ordered In1.5Ga0.5O3 (R3), strained +4.5% in shear between [11-20] and [0001] by DFT (PBE) => mean nearest-neighbor separation 2.066 angstrom, shortest Ga–neighbor distance in the first coordination shell 1.985 angstrom, first-shell Ga bond distance (max.) 2.180 angstrom
Co3NiGeSi3 (R3), +1% biaxial strain in the (0001) plane by DFT (PBE) => computed band gap 0.0 eV
ordered Mg0.5Zn0.5O (P4/mmm), -2.4% strain along [110], no Poisson relaxation by DFT (PBE) => mean nearest-neighbor separation 2.098 angstrom, shortest Zn–neighbor distance in the first coordination shell 2.098 angstrom, first-shell Zn bond distance (max.) 2.150 angstrom
TlGaSSe, two-dimensional (2D) nanosheet by HSE06 hybrid DFT => computed lowest direct band-gap energy E_dir 1.158 eV
ordered Ti2In0.5Al0.5C (P-6m2), ε_biax = +3% in the (0001) plane by DFT (PBE) => volume 15 Å^3/atom
LiAuTe (P6_3/mmc) by BLYP (remark: doubtful: it relaxed to a cell whose proportions differ from the given one's by over 8%; without LO-TO splitting) => ω_max(Γ) 94 cm⁻¹
BaSb2 (P2_1/m) by PET-OMat-S (machine-learned potential) => enthalpy of formation -0.7 eV per atom
Sn3S2Se4 (C2/m), +1.5% biaxial strain in the (100) plane, other dimensions held by optB88-vdW => computed lowest direct band-gap energy E_dir 0.470 eV
L12 AuCu3 (Pm-3m), +1.6% biaxial strain in the (001) plane, other dimensions held by BLYP (remark: doubtful) => mean Fermi velocity ⟨vF⟩ 8.995 10⁵ m/s
P-gold(I) bromide, ε_biax = +1.6% in the (001) plane by PBE0@PBE => computed lowest direct band-gap energy E_dir 3.239 eV
PbMnI4 (R-3m), ε_biax = +1% in the (0001) plane by PET-OMat-S+D3(BJ) (machine-learned potential) => volume 37 Å^3/atom
manganese disulfide (Fd-3m), non-spin-polarized by DFT (PBEsol) => volume 15 Å^3/atom; vs expt.: MnS2 (Pa-3): volume = 18.76 Å³/atom (diffraction)
La2GaInO6 (R-3) by DFT-LDA => CBM effective mass 0.57 m_0
AlB2-type WB2 (P6/mmm) by DFT-LDA => electronic density of states near the Fermi level (within about 0.4 eV) 0.440 states/eV per atom
silver sulfide (Cmcm) by DFT (PBEsol) => volume 19 Å^3/atom; vs expt.: Ag2S (P21/c): volume = 17.97 Å³/atom (diffraction)
InGa4AlP6 (R3) by MACE-MPA-0 (machine-learned potential) => compression modulus 81 GPa
YAuSn (F-43m), using the ScAuSn cell parameters by DFT (PBE) (remark: doubtful: the gap is so narrow that the bands may be crossed or inverted) => computed lowest direct band-gap energy E_dir 1.243 eV
3C-gallium phosphide, ε_biax = -2% in the (001) plane by DFT (PBE) => volume 20 Å^3/atom; vs expt.: unstrained GaP (F-43m): volume = 20.24 Å³/atom (diffraction)
MoAsBr (P-6m2) by LDA (VWN) => electronic density of states near the Fermi level (within about 0.2 eV) 0.948 states/eV per atom
In4Al2Sb3As3 (Pmm2) by PBE+D3 => enthalpy of formation -0.2 eV per atom
MgCdS2 (R3m) by PET-MAD-S 1.6 (machine-learned potential) => volume 24 Å^3/atom
GeSn2C3 (P3m1), at 8 gigapascals by DFT-LDA => volume 13 Å^3/atom
ZrVH3 (Cmcm) by optB88-vdW => electronic density of states near the Fermi level (within about 0.2 eV) 0.542 states/eV per atom, degree of spin polarisation around EF 22.64 %, largest atomic spin magnetic moment 0.493 μB
Nb6PtPd (P4/mmm), (110) plane strained biaxially by +1%, remaining dimensions unchanged by DFT (PBE) => mean nearest-neighbor separation 2.844 angstrom, shortest Nb–neighbor distance in the first coordination shell 2.843 angstrom, first-shell Nb bond distance (max.) 3.465 angstrom
ordered MnSe0.5Te0.5 (P-6m2) by optB88-vdW => enthalpy of formation -0.3 eV per atom
copper indium oxide (I4mm), at 8 gigapascals by r²SCAN+D4 => electronic density of states near the Fermi level (within about 0.2 eV) 0.204 states/eV per atom, mean Fermi velocity ⟨vF⟩ 5.513 10⁵ m/s
Fe2Co3Pt3 (Fmmm), using the Fe2Co3Ni3 cell parameters by DFT (PBEsol) (remark: doubtful) => degree of spin polarisation around EF 2.80 %
CsAuBr2Cl (Cm), at 1 gigapascals by DFT (PBEsol) => unit-cell edge length a 10.53 angstrom, b 10.62 angstrom, lattice parameter c 7.555 angstrom, density 5.754 g/cm^3, mean nearest-neighbor separation 2.681 angstrom, shortest Cl–neighbor distance in the first coordination shell 2.339 angstrom
Sc2Sb4Te9, two-dimensional (2D) nanosheet by RPBE => IP 4.7 eV
W2MoO9 (Cmmm), ε_biax = -1.5% in the (001) plane by PW91 => computed band gap 0.2 eV
beryllium chloride (P3_121) by DFT (PBEsol) => enthalpy of formation -1.4 eV per atom; vs expt.: BeCl2 (phase not stated): formation enthalpy = -471 kJ/mol, or -1.63 eV/atom (298 K)
BiSb5Se9, two-dimensional (2D) nanosheet, in-plane uniaxial ε = +2.4%, ⊥ shortest lattice translation by HSE06@PBE => computed lowest direct band-gap energy E_dir 1.224 eV